Ta16V2N9 [Cm], far pair; DFT-PBEsol; density of states within about 0.4 eV of the Fermi level 0.412 states/eV per atom; interaction energy of the pair (negative for attraction) -0.050 eV
Ru3Pt5 intermetallic [P4/mmm]; DFT-r2SCAN; volume 14.6 Å³/atom
magnesium nickel silicide (MgNiSi) [Pnma], (110) facet, 10.1 Å film; DFT-PBEsol; density of states within about 0.2 eV of the Fermi level 0.472 states/eV per atom
WMo2VTe8 [P-6m2]; r2SCAN+rVV10; lattice constant a 3.556 Å; lattice constant c 28.27 Å
ordered NiSe0.5S1.5 [P-3m1], free-standing 2D crystal, 2 layers; rVV10; work function 5.47 eV
Mn2ZrWO8 [Cmmm], (010) surface, 10.5 Å film; DFT-HSE06 (remark: not the ground state); largest spin moment on one atom 3.536 μB
Mn2VGeN [I4/mcm]; DFT-PBEsol; net moment 0.44 μB/atom
eta-AuSn4 [Ccce]; DFT-r2SCAN; lattice constant a 6.493 Å; lattice constant b 12.04 Å; lattice constant c 6.535 Å; density 8.737 g/cm³; mean distance to the nearest neighbour 2.892 Å; shortest distance between two atoms 2.892 Å; vs observed: a = 6.547, b = 11.757, c = 6.496 Å (X-ray diffraction, on the paper's own axes); AuSn4 (Aea2): density 8.931 g/cm³ (297.8 K, specific gravity of alloy at this composition)
pyrochlore-type Zr2La2O7, Eu_La center, 1 in 8; DFT-PBEsol; net spin moment of the cell 6 μB; largest spin moment on one atom 6.061 μB
silver thallium oxide (AgTlO2) [R-3m], (11-20) facet, 3.4 Å film; DFT-PBEsol; ionization energy 5.60 eV
titanium cobalt sulfide (Ti3CoS6) [R-3]; DFT-r2SCAN; volume 16.5 Å³/atom
GeSiC3 [Cm], B_C center (site 6 of 6), 1 in 18; DFT-r2SCAN; density of states within about 0.4 eV of the Fermi level 0.070 states/eV per atom
RuIr5 intermetallic [Cmmm], (100) facet, 5.7 Å film; r2SCAN+SOC (remark: doubtful: it includes the strain energy of another functional's geometry); surface energy 3.19 J/m2
MnFe2PdNi2 intermetallic, slab cut parallel to the (110) plane, about 7 Å thick, with Re for the outermost Mn; DFT-PBEsol; mean distance to the nearest neighbour 2.399 Å; height between the outermost atoms 5.795 Å; distance from a replaced site to the nearest atom of the rest of the film 2.360 Å
ScTiNi intermetallic [P-62m], Mg_Sc center, 1 in 9; DFT-r2SCAN; lattice constant a 6.311 Å; lattice constant c 4.346 Å; mean distance from the doped site to its 15 nearest neighbours 3.055 Å; change in volume per atom -0.642 %
Zr5Zn intermetallic [P4/mmm]; HSEsol; calculated band gap 0.00 eV
Mo2Ti2SeTe7 [P3m1], Bi_Te center (site 2 of 7), 1 in 21; r2SCAN+SOC (remark: doubtful: it includes the strain energy of another functional's geometry); substitution energy 1.39 eV
barium copper phosphide (BaCu2P2) [P4/nmm], Va_Ba^{0} center, 30-atom cell, from the pure elements; optPBE-vdW (remark: doubtful: it includes the strain energy of another functional's geometry); defect formation energy 3.77 eV
rutile HfO2 [P42/mnm], (001) facet, 6.4 Å film; DFT-PBEsol; ionization energy 6.49 eV
Zr5P2Se4 [C2/m], Sc substituting for Zr (site 1 of 3), 1 in 15; rev-vdW-DF2 (remark: doubtful: it includes the strain energy of another functional's geometry); substitution energy -0.63 eV
Si4C3Sn [R3m]; DFT-PBEsol; density of states within about 0.2 eV of the Fermi level 0.136 states/eV per atom; shear modulus (Hill average) 77.04 GPa; Young's modulus (Hill average) 196.0 GPa; elastic constant C11 244.5 GPa; elastic constant C12 59.19 GPa; elastic constant C13 91.46 GPa
Al2GaNiPd2Hf3 [Amm2], (010) facet, 18.2 Å film; PET-OMat-S (machine-learned potential); surface energy 1.80 J/m2
PtNi3 [Cmmm], neutral H interstitial, 32-atom cell, Ni-rich; DFT-r2SCAN; defect formation energy 0.49 eV
L12 YPd3 [Pm-3m], (111) surface, 11.7 Å film; DFT-r2SCAN; density of states within about 0.2 eV of the Fermi level 0.383 states/eV per atom